defect chalcopyrite CdGa2Te4: calculated and measured properties

### Highest zone-center phonon (calculated without LO-TO splitting)
| source | value | notes |
|---|---|---|
| experiment | 234 cm⁻¹ | Raman scattering |
| DFT (PBE) | 201.6 cm⁻¹ | calculated |
| DFT (PBEsol) | 215.1 cm⁻¹ | calculated |
| DFT-LDA | 221.5 cm⁻¹ | calculated |
| r2SCANh | 215 cm⁻¹ | calculated |
| PET-OMAD-S (machine-learned potential) | 216.3 cm⁻¹ | calculated |
| r2SCAN+rVV10 | 217 cm⁻¹ | calculated |
| r2SCAN meta-GGA | 212 cm⁻¹ | calculated |
| HSEsol | 223 cm⁻¹ | calculated |

### Volume
| source | value | notes |
|---|---|---|
| experiment | 31.32 Å³/atom | diffraction |
| HSE06+D3 | 30.51 Å³/atom | calculated |
| PET-OMAD-S+D3(BJ) (machine-learned potential) | 29.59 Å³/atom | calculated |
| r2SCAN+rVV10 | 31.96 Å³/atom | calculated |
| DFT (PBE) | 33.66 Å³/atom | calculated |
| r2SCANh | 32.68 Å³/atom | calculated |
| PBE+D3(BJ) | 31.41 Å³/atom | calculated |
| DFT (PBEsol) | 31.38 Å³/atom | calculated |
| DFT-LDA | 30.13 Å³/atom | calculated |
| PET-MAD-S 1.6 (machine-learned potential) | 32.67 Å³/atom | calculated |
| PET-OMAD-S (machine-learned potential) | 31.31 Å³/atom | calculated |
| AM05 | 32.21 Å³/atom | calculated |
| PBE+D4 | 31.66 Å³/atom | calculated |
| r2SCAN meta-GGA | 32.82 Å³/atom | calculated |
| HSE06 hybrid DFT | 32.93 Å³/atom | calculated |

### Density
| source | value | notes |
|---|---|---|
| experiment | 5.63 g/cm³ | thiogallate type, directly measured density |
| HSE06 hybrid DFT | 5.49 g/cm³ | calculated |
| DFT (PBEsol) | 5.763 g/cm³ | calculated |
| r2SCANh | 5.53 g/cm³ | calculated |
| DFT (PBE) | 5.372 g/cm³ | calculated |
| r2SCAN+rVV10 | 5.66 g/cm³ | calculated |
| DFT-LDA | 5.95 g/cm³ | calculated |
| HSE06+D3 | 5.93 g/cm³ | calculated |
| rev-vdW-DF2 | 5.58 g/cm³ | calculated |
| r2SCAN meta-GGA | 5.51 g/cm³ | calculated |
| HSEsol | 5.75 g/cm³ | calculated |